Simulation summary

Within r²SCAN+D3, hexagonal Lu5Si3 (space group P63/mcm, no. 193) is found to have a volume of 21.9 Å³/atom. Measurements on it find a volume of 22.35 Å³/atom (diffraction). Within PBE, orthorhombic IrV is found to have a magnetic moment of 0.00 μB/atom. orthorhombic ZnSiN2 (space group Pna21) was studied in LAK, where its lattice constant a equals 5.265 Å, its lattice constant b equals 6.309 Å and its lattice constant c equals 5.051 Å. As measured, ZnSiN2 (Pna21) has a = 5.246, b = 6.28, c = 5.022 Å (powder XRD, on the paper's own axes). Within HSE06+D3, cubic rubidium tetrahydroborate (space group F-43m, no. 216) is found to have a calculated band gap of 7.29 eV. scheelite yttrium lithium fluoride was studied in rVV10, where its elastic constant C33 equals 161 GPa, its elastic constant C44 equals 39.5 GPa and its elastic constant C66 equals 23.5 GPa. When it is measured, the C33 is 156 GPa (ultrasonic), the C44 is 40.9 GPa (tetragonal, single crystal, 298 K) and the C66 is 17.7 GPa (ultrasonic). chalcopyrite ZGP (space group I-42d, no. 122) was studied in vdW-DF3-opt2, where its calculated least direct gap equals 1.22 eV. Measurements on it find a smallest direct gap of 2.34 eV (chalcopyrite, 298 K, at Gamma). cubic perovskite KTO was studied in r²SCAN+D3, where its lattice constant a equals 3.981 Å. In the lab, it shows a = 3.989 Å (single crystal). Within r²SCAN+D4, orthorhombic GeS (space group Pnma) is found to have a static dielectric constant of 17.2. Experimentally, GeS (Pnma) has a static permittivity of 25.1 (along c). cubic sodium iodide (space group Fm-3m, no. 225) was studied in HSEsol, where its formation energy equals -1.41 eV/atom. In experiments on it, the formation enthalpy is -288 kJ/mol, or -1.49 eV/atom (298 K). 1T-ZrSe2 (space group P-3m1) was studied in r²SCAN0 (remark: the highest polar mode's), where its TO phonon at Γ equals 263 cm⁻¹. Within HSE06, triclinic barium zinc pyrophosphate (space group P-1, no. 2) is found to have a static dielectric constant of 9.1. Within RPBE, Mg2Si (space group Fm-3m) is found to have a formation energy of -0.15 eV/atom. Measurements on Mg2Si (Fm-3m) find a formation enthalpy of -63.59 kJ/mol (cubic).